Simulation summary

formula; space group; system; expt.; theory; remark; result
rock-salt SrSe; -; +0.75% uniaxial strain along [001]; -; DFT (PBEsol); doubtful; average electron effective mass 0.37 m0
FeAg3; Pm-3m; -; -; EAM (force field); not the ground state; bulk modulus B_0 132 GPa
CuIr; P3̄m1; on the lattice of RuIr; -; DFT (PBEsol); -; "ρ_0λ within the basal plane 6.634 10⁻¹⁶ Ω m²; c-axis resistivity–mean free path product 8.849 10⁻¹⁶ Ω m²"
Zr2CN; P-3m1; -; -; r2SCAN meta-GGA; -; formation energy -1.37 eV per atom
B1 BaSe; -; +1% biaxial strain in the (001) plane, other dimensions held; unstrained BaSe (Fm-3m): band gap 3.7 eV; DFT (PBEsol); -; calculated E_gap 1.84 eV
delafossite AgInO2; R-3m; -; -; AM05; doubtful: the gap is so narrow that the bands may be inverted; average electron effective mass 0.27 m0
zinc-blende CdTe; F4̄3m; +1.2% biaxial strain in the (001) plane; unstrained CdTe (F-43m): volume 34.01 Å³/atom (diffraction); DFT (PBEsol); -; cell volume per atom 34.5 Å3/atom
AlB2-type NbB₂; -; -; -; DFT-LDA; -; density of states N(E) averaged over approximately E_F ± 0.4 eV 0.334 states/eV per atom
CaSn; Cmcm; -; -; DFT (PBEsol); -; ρ(300 K) 41.0 μΩ cm
ZnS; F-43m; on the lattice of ZnSe; unstrained ZnS (zincblende, F-43m): band gap 3.54 eV (300 K, direct); GW (G0W0 from PBE); -; calculated E_g^dir 2.588 eV
CaCd; Pm3̄m; on the lattice of SrCd; -; r2SCAN meta-GGA; -; "density of states N(E) averaged over approximately E_F ± 0.2 eV 0.717 states/eV per atom; average band velocity magnitude at E_F 7.140 10⁵ m/s; G_H 14.34 GPa; aggregate Young's modulus Y (VRH) 32.75 GPa; elastic stiffness c11 28.59 GPa; elastic stiffness c12 8.57 GPa"
HfNiSi; F-43m; -; -; PET-OMat-S (machine-learned potential); -; frequency of the lowest Γ-point optical mode (negative values denote imaginary frequencies) 241.6 1/cm
AlBP₂; P4̄m2; on the lattice of GaBP2; -; r2SCAN meta-GGA; -; hole conductivity effective mass (directional harmonic mean) 0.320 m0
rock-salt NbC; -; +0.8% biaxial strain in the (001) plane; -; r2SCAN meta-GGA; -; "density of states N(E) averaged over approximately E_F ± 0.2 eV 0.360 states/eV per atom; average band velocity magnitude at E_F 8.334 10⁵ m/s; polarization-averaged intraband plasma energy 7.591 eV; in-plane Drude plasma frequency 7.590 eV; free-carrier plasma energy in the c direction 7.593 eV; bulk resistivity × MFP, directional mean 7.214 10⁻¹⁶ Ω m²"
ScAlN₂; P4̄m2; on the lattice of GaAlN2; -; WC; -; calculated E_g^dir 2.821 eV
fluorite CdF2; Fm-3m; -; volume 13.03 Å³/atom (diffraction); DFT (PBEsol); -; cell volume per atom 13.1 Å3/atom